## ScGa4Al3N8 (No. 6), -3% strain applied along the [100] axis
PET-OMat-S (machine-learned potential) results
energy relative to the unstrained structure: 8.428 meV atom⁻¹
uniaxial tensile stress (negative in compression): -7.636 GPa

## CdMg3Sn2O8 (No. 44)
MACE-MPA-0 (machine-learned potential) results
heat of formation: -2.19 eV per atom

## Li4SnH4 (No. 87), using the Li4VH4 cell parameters
GGA-PBEsol results
average distance from the Sn site to its 4 nearest neighbors: 2.270 angstrom

## HfZr3O8 (Amm2), +0.5% uniaxial strain along [100]
PET-OMAD-S (machine-learned potential) results
energy relative to the unstrained structure: 0.200 meV atom⁻¹
uniaxial tensile stress (negative in compression): 1.182 GPa

## ScGaAl2N4 (Pm)
PET-MAD-S 1.6 (machine-learned potential) results
bulk modulus: 182 GPa

## Sr5Si3 (No. 140), (001) plane strained biaxially by +1.5%, remaining dimensions unchanged
GGA-PBEsol results
mean nearest-neighbour (NN) spacing: 3.084 angstrom
shortest Si nearest-neighbour distance: 2.459 angstrom
distance from silicon to the furthest atom in its first coordination sphere: 3.426 angstrom

## zinc-blende cadmium telluride (No. 216), +1% strain applied along the [111] axis
PET-OMAD-S+D3(BJ) (machine-learned potential) results
remark: without LO-TO splitting
top zone-centre optical mode: 153 cm⁻¹
measured: unstrained CdTe (F-43m): highest zone-centre phonon = 141 cm⁻¹ (Raman scattering)

## ordered InSe0.5S0.5 (No. 187)
PBE+D3(BJ) results
bulk modulus: 28 GPa